DFT results

ordered Mg₀.₅Zn₀.₅O (space group R3̄m), V_{Mg}×, 32-atom cell, chemical potentials of the pure elements by SevenNet-0 (machine-learned potential) -> defect formation enthalpy ΔH_f 7.00 eV
TiNbRu2 (space group Fm-3m), (110) surface, 4.4 Å film by r2SCAN -> electron work function 4.33 eV
tetragonal strontium titanate, (100) surface plane, 8.2 Å thick layer by r2SCAN -> surface energy σ 1.24 J/m²
rutile germanium dioxide (space group P4₂/mnm), (001) surface plane, 7.2 Å thick layer by rSCAN -> electron affinity χ 6.33 eV
Sc₂Pb (space group P6₃/mmc), (101̄0) surface plane, 4.4 Å thick layer by LDA (remark: doubtful: it includes the strain energy of another functional's geometry) -> surface energy σ 1.35 J/m²
HfTaNbC₃ (space group I4mm), Oᵢ×, 30-site supercell by r2SCAN -> maximum host-atom displacement 0.361 angstrom
face-centered cubic palladium, V_{Pd}×, 27-atom cell, chemical potentials of the pure elements by GFN1-xTB (tight binding) -> defect formation enthalpy ΔH_f 0.87 eV; vs measured: Pd (Fm-3m): vacancy formation energy 1.85 eV (by positron annihilation)
Mg₅ZnO₆ (space group C2/m), (100) surface plane, 12.7 Å thick layer by PBEsol -> electron affinity χ 1.88 eV
NaBi (space group P4/mmm), (110) surface, 12.0 Å film by r2SCAN+rVV10 -> mean density of states in a window of roughly ±0.2 eV centred on E_F 0.506 states/eV per atom
PtPdSe₂TeS, freestanding sheet by PBE -> mixing enthalpy ΔH_mix with respect to PtPdSe₂S₂ and PtPdSe₂Te₂ in the same 2D structure 7.662 meV atom⁻¹
dimolybdenum nitride (space group R3̄m), (112̄0) surface plane, 4.4 Å thick layer by r2SCAN -> electron work function 3.93 eV; vs measured: Mo2N (phase not stated): work function 5.33 eV
B2 AlRu (space group Pm-3m), (110) surface, 8.5 Å film by RPBE -> calculated electronic band gap 0.00 eV; vs measured: bulk AlRu (Pm-3m): band gap 0 eV (metallic, no gap)
WSSe (space group P3̄m1), freestanding sheet, 3-layer stack by HSE06@PBE (remark: doubtful) -> electron affinity χ 3.98 eV
4H-silver, (0001) surface plane, 16.3 Å thick layer by EAM (force field) -> surface energy σ 0.86 J/m²; vs measured: Ag (Fm-3m): mean surface energy 1.14 J/m²
MgGaAlO₄ (space group Imma) by HSE06@PBE -> calculated largest energy gap near the Fermi level 5.699 eV, calculated HOMO-LUMO gap 5.699 eV
ordered W₀.₅Mo₀.₅Si₂ (space group Cmmm), (010) surface plane, 7.9 Å thick layer by AM05 -> electron work function 4.31 eV